First-principles data

Task: estimate the r²SCAN result for the neutral point defect V(Ga) (site 1 of 2) in AlGa2Sb3 (P3m1) (cell size N_atoms = 24).
Answer: average outward breathing displacement of the defect's nearest neighbours -0.216 Å and largest atomic shift in the host crystal 0.262 Å

Task: estimate the GGA-PBEsol result for the neutral point defect Nb(Mo) in MoNbSe4 (P-6m2) (24-atom supercell, elemental reference states) (remark: doubtful: it includes the strain energy of another functional's geometry).
Answer: defect formation enthalpy ΔHf -0.60 eV

Q: What does r²SCAN give for the (110) facet of ferroelectric NaNO2 (film thickness 8.9 Å)?
A: The mean NN distance is 1.544 Å, the slab thickness d between the centres of the outermost atoms is 6.860 Å and the minimum nearest-neighbour distance is 1.257 Å.

Q: What does GGA-PBE give for the (11-20) facet of Y2CSe (R-3m) (film thickness 7.4 Å) (remark: doubtful: it includes the strain energy of another functional's geometry)?
A: The surface formation energy is 1.26 J/m2.

Task: estimate the PBE0 result for the point defect Ni(Ti) in TiHfPbSrO6 (I-4) (1-in-4 replacement).
Answer: calculated HOMO-LUMO gap 2.402 eV

Q: What does GGA-PBEsol give for the (11-20) surface of WP (P-6m2) (11.2 Å film)?
A: The density of states within about 0.2 eV of the Fermi energy is 0.557 states/eV per atom.

Task: estimate the rVV10 result for the point defect W(Mo) in NbMoTe4 (P-6m2) (1-in-4 replacement).
Answer: density of states within about 0.4 eV of the Fermi energy 0.456 states/eV per atom

Q: What does vdW-DF-cx give for the (110) surface of Co3Ni (P4/mmm) (5.2 Å film)?
A: The surface formation energy is 3.38 J/m2.

Task: estimate the WC result for the (10-10) surface of CsZrBr3 (P63/mmc) (13.8 Å film).
Answer: vacuum work function 2.47 eV

Task: estimate the optB88-vdW result for Al5Co4Nb3 (Pm) (remark: doubtful: it includes the strain energy of another functional's geometry).
Answer: formation energy -0.26 eV per atom

Q: What does GGA-PBE give for the point defect N(O) (next to 1 Ge) in Hf2GeSiO8 (I-4) (6.25% N doping)?
A: The net spin magnetic moment per cell is 1 μB and the largest local magnetic moment (spin contribution) is 0.517 μB.

Q: What does PBE0 give for the point defect N(O) in TiO2 (P3121) (1-in-18 replacement) (remark: doubtful)?
A: The calculated widest band gap in the vicinity of the Fermi level is 2.948 eV.
When undoped TiO2 (phase not stated) is measured, the band gap is 3.2 eV (pure).

Q: What does HSE06@PBE give for Pt4O4SeS3 (P3m1)?
A: The calculated energy band gap is 1.10 eV.

Task: estimate the HSE06@PBE result for the (100) facet of orthorhombic MgSiN2 (Pna21) (film thickness 5.3 Å).
Answer: E_vac − E_VBM 5.71 eV

Task: estimate the LAK result for Ti substituting for In (site 3 of 3) in In5AsSb4 (I-4m2) (20% Ti).
Answer: calculated HOMO-LUMO gap 0.000 eV

Task: estimate the GGA-PBE result for the (111) facet of Cd3Pd (Pm-3m) (film thickness 7.2 Å) (remark: doubtful: the k-mesh, or the interpolation on it, may be too coarse).
Answer: density of states within about 0.2 eV of the Fermi energy 0.439 states/eV per atom

Q: What does HSE06@PBE give for the (001) surface of ZnWO4 (P2/c) (7.5 Å film)?
A: The calculated smallest direct gap is 4.755 eV.

Q: What does GGA-PBE give for ZrHfLaNaO6 (Cm)?
A: The hole effective mass (harmonic mean over directions) is 1.936 m₀.

Q: What does GGA-PBEsol give for the point defect Fe(Ti) in ilmenite-type TiMnO3 (1-in-8 replacement)?
A: The lattice parameter a is 5.060 Å, the c-axis lattice parameter is 14.02 Å, the average distance from the dopant site to its 6 nearest neighbors is 2.074 Å and the relative change in mean atomic volume is -1.148 %.

Task: estimate the GGA-PBE result for alpha-quartz GeO2.
Answer: average volume per atom 14.4 Å^3/atom
In experiments on GeO2 (P3121), the volume is 13.54 Å³/atom (298 K, diffraction).

Q: What does GGA-PBEsol give for phenacite-type Ge3N4?
A: The calculated smallest direct gap is 2.118 eV.

Q: What does SevenNet-l3i5 (machine-learned potential) give for the (11-20) facet of NbBiLi2O6 (R-3) (film thickness 5.3 Å)?
A: The surface formation energy is 0.73 J/m2.

Task: estimate the HSE06@PBE result for the (110) facet of zinc-blende CdTe (film thickness 9.2 Å).
Answer: EA 3.50 eV
When CdTe (F-43m) is measured, the electron affinity is 4.28 eV (p-type).

Q: What does HSE06@PBE give for the (110) facet of GaInN2 (I-42d) (film thickness 3.4 Å)?
A: The EA is 4.00 eV.